Simulation summary

When the (100) surface of MgSnF4 in C2 is calculated with DD-RSH-CAM, as a correction to r²SCAN+rVV10, the E_vac − E_VBM (DD-RSH-CAM) is 7.51 eV and the E_vac − E_CBM (DD-RSH-CAM) is 1.47 eV.
We ran DD-RSH-CAM, as a correction to r²SCAN+rVV10 on the (211) surface of In2Ge2O7 in Fd-3m (remark: a learned potential puts a cut that couldn't be used 0.15 J/m² lower) and found that its E_vac − E_VBM (DD-RSH-CAM) is 9.24 eV and its E_vac − E_CBM (DD-RSH-CAM) is 5.04 eV.
We ran DD-RSH-CAM, as a correction to r²SCAN+rVV10 on the (100) facet of γ-GeTe in Pnma and found that its E_vac − E_VBM (DD-RSH-CAM) is 4.27 eV and its E_vac − E_CBM (DD-RSH-CAM) is 4.00 eV. In the lab, GeTe (R3m) shows an electron affinity of 4.2 eV (2e+20 carriers per cm³, from Al-Al2O3-GeTe junction, tunnelling).
When the (10-1) surface of Mg5ZnO6 in C2/m is calculated with DD-RSH-CAM, as a correction to r²SCAN, the E_vac − E_VBM (DD-RSH-CAM) is 7.10 eV and the E_vac − E_CBM (DD-RSH-CAM) is -0.34 eV.
We ran DD-RSH-CAM, as a correction to r²SCAN on the (100) facet of CdSiN2 in Pna21 and found that its E_vac − E_VBM (DD-RSH-CAM) is 6.23 eV and its E_vac − E_CBM (DD-RSH-CAM) is 2.98 eV.
We ran DD-RSH-CAM, as a correction to r²SCAN on the (110) facet of ZrSi2O6 in C2/c (remark: about 1.4 eV more on a face of like energy) and found that its E_vac − E_VBM (DD-RSH-CAM) is 9.65 eV and its E_vac − E_CBM (DD-RSH-CAM) is 0.47 eV.
When the (001) facet of CuIn2AsTe2 in I-4m2 is calculated with DD-RSH-CAM, as a correction to r²SCAN+rVV10, the E_vac − E_VBM (DD-RSH-CAM) is 5.13 eV and the E_vac − E_CBM (DD-RSH-CAM) is 4.12 eV.
When the (011) facet of BaZn2O3 in Immm is calculated with DD-RSH-CAM, as a correction to r²SCAN (remark: about 1.4 eV more on a face of like energy), the E_vac − E_VBM (DD-RSH-CAM) is 4.55 eV and the E_vac − E_CBM (DD-RSH-CAM) is 0.14 eV.
When the (100) facet of Ag2HgSiTe2Se2 in C2 is calculated with DD-RSH-CAM, as a correction to r²SCAN+rVV10, the E_vac − E_VBM (DD-RSH-CAM) is 5.24 eV and the E_vac − E_CBM (DD-RSH-CAM) is 3.97 eV.
We ran DD-RSH-CAM, as a correction to r²SCAN+rVV10 on the (010) facet of KSbO2 in C2/c and found that its E_vac − E_VBM (DD-RSH-CAM) is 5.17 eV and its E_vac − E_CBM (DD-RSH-CAM) is 1.23 eV.
When the (010) surface of AlSb3O6 in Cmc21 is calculated with DD-RSH-CAM, as a correction to r²SCAN+rVV10 (remark: the crystal distorts in a learned potential), the E_vac − E_VBM (DD-RSH-CAM) is 7.25 eV and the E_vac − E_CBM (DD-RSH-CAM) is 2.32 eV.
We ran DD-RSH-CAM, as a correction to r²SCAN+rVV10 on the (10-11) facet of palmierite-type Sr3V2O8 (remark: about 2.0 eV more on a face of like energy; the crystal distorts in a learned potential) and found that its E_vac − E_VBM (DD-RSH-CAM) is 6.98 eV and its E_vac − E_CBM (DD-RSH-CAM) is -0.15 eV.
When the (0001) facet of In6MoO12 in R-3 (against: water) is calculated with DD-RSH-CAM, as a correction to r²SCAN, the E_vac − E_VBM (DD-RSH-CAM) is 8.59 eV and the E_vac − E_CBM (DD-RSH-CAM) is 4.07 eV.
We ran DD-RSH-CAM, as a correction to r²SCAN on the (001) surface of Ba3Sc2O6 in I4/mmm and found that its E_vac − E_VBM (DD-RSH-CAM) is 5.66 eV and its E_vac − E_CBM (DD-RSH-CAM) is 0.96 eV.
When the (010) facet of NaLa(CO3)2 in Pmc21 is calculated with DD-RSH-CAM, as a correction to r²SCAN+rVV10 (remark: a learned potential puts a cut that couldn't be used 0.09 J/m² lower), the E_vac − E_VBM (DD-RSH-CAM) is 8.60 eV and the E_vac − E_CBM (DD-RSH-CAM) is -0.65 eV.
When the (110) surface of AgInTe2 in I-42d is calculated with DD-RSH-CAM, as a correction to r²SCAN+rVV10, the E_vac − E_VBM (DD-RSH-CAM) is 5.55 eV and the E_vac − E_CBM (DD-RSH-CAM) is 4.16 eV.
We ran DD-RSH-CAM, as a correction to r²SCAN on the (100) facet of SrGeO3 in P21/c and found that its E_vac − E_VBM (DD-RSH-CAM) is 9.41 eV and its E_vac − E_CBM (DD-RSH-CAM) is 2.19 eV.
We ran DD-RSH-CAM, as a correction to r²SCAN+rVV10 on the (10-1) facet of Na3Mg2SbS6 in C2/m and found that its E_vac − E_VBM (DD-RSH-CAM) is 6.49 eV and its E_vac − E_CBM (DD-RSH-CAM) is 3.81 eV.
We ran DD-RSH-CAM, as a correction to r²SCAN+rVV10 on the (110) facet of rutile SnO2 and found that its E_vac − E_VBM (DD-RSH-CAM) is 10.17 eV and its E_vac − E_CBM (DD-RSH-CAM) is 6.36 eV. As measured, SnO2 (P42/mnm) has an electron affinity of 4.8 eV. As measured, SnO2 (rutile, P42/mnm) has an ionisation energy of 8.5 eV.
When the (101) facet of DyAsTe in Pnma is calculated with DD-RSH-CAM, as a correction to r²SCAN+rVV10 (remark: 4f levels left out), the E_vac − E_VBM (DD-RSH-CAM) is 4.21 eV and the E_vac − E_CBM (DD-RSH-CAM) is 3.74 eV.
We ran DD-RSH-CAM, as a correction to r²SCAN+rVV10 on the (103) facet of Ag3InGa2S6 in I-4 and found that its E_vac − E_VBM (DD-RSH-CAM) is 6.72 eV and its E_vac − E_CBM (DD-RSH-CAM) is 4.15 eV.
When the (010) surface of SbOF in Pbca is calculated with DD-RSH-CAM, as a correction to r²SCAN+rVV10, the E_vac − E_VBM (DD-RSH-CAM) is 7.47 eV and the E_vac − E_CBM (DD-RSH-CAM) is 1.85 eV.
We ran DD-RSH-CAM, as a correction to r²SCAN+rVV10 on the (11-20) facet of ZnAlSbTe in R3m and found that its E_vac − E_VBM (DD-RSH-CAM) is 5.41 eV and its E_vac − E_CBM (DD-RSH-CAM) is 3.13 eV.
When the (001) facet of C2N2 in Pbca (against: Si) is calculated with DD-RSH-CAM, as a correction to r²SCAN+rVV10 (remark: about 0.5 eV more on a face of like energy), the E_vac − E_VBM (DD-RSH-CAM) is 11.00 eV and the E_vac − E_CBM (DD-RSH-CAM) is 2.48 eV.